We ran PBE+D3(BJ) on AuInSb2 in R3m, #160 (remark: without LO-TO splitting) and found that its ω_max(Γ) is 165 cm^-1. We ran r2SCAN on a sheet of SnSSe (remark: without LO-TO splitting) and found that its ω_max(Γ) is 330 cm^-1. We ran LDA on MgCdS2 in P3m1 (at 8 GPa) (remark: without LO-TO splitting) and found that its ω_max(Γ) is 408 cm^-1. We ran GFN1-xTB (tight binding) on GeSi2 in C2/m, #12 (remark: without LO-TO splitting) and found that its ω_max(Γ) is 436 cm^-1. We ran PET-OMat-S (machine-learned potential) on IrPdPt2Si4 in Pm, #6 (remark: without LO-TO splitting) and found that its ω_max(Γ) is 415 cm^-1. We ran SevenNet-0+D3(BJ) (machine-learned potential) on anti-La2O3-type Mg3Sb2 (remark: without LO-TO splitting) and found that its ω_max(Γ) is 222 cm^-1. We ran PBE on AlGa2P3 in I-4m2, #119 (under 4 GPa pressure) (remark: without LO-TO splitting) and found that its ω_max(Γ) is 457 cm^-1. We ran PBE+D3(BJ) on S2Ti in P-3m1, #164 (remark: without LO-TO splitting) and found that its ω_max(Γ) is 383 cm^-1. Measurements on PbS (Fm-3m) find a highest zone-centre phonon of 65 cm⁻¹ (at 300 K). When galena (PbS) in Fm-3m, #225 is calculated with LDA (remark: without LO-TO splitting), the ω_max(Γ) is 59 cm^-1. We ran PBEsol on Hg2STe in P3m1, #156 (remark: without LO-TO splitting) and found that its ω_max(Γ) is 237 cm^-1. When MgNiO6Ti2 in R3, #146 is calculated with rigid-ion Morse (force field) (remark: without LO-TO splitting), the ω_max(Γ) is 799 cm^-1. Experiment gives GaS (3R rhombohedral R-3m) a highest zone-centre phonon of 362 cm⁻¹ (film, Raman). When GaS in R-3m, #166 (biaxial ε∥ = +2.4%, (0001) plane) is calculated with LDA (remark: without LO-TO splitting), the ω_max(Γ) is 349 cm^-1.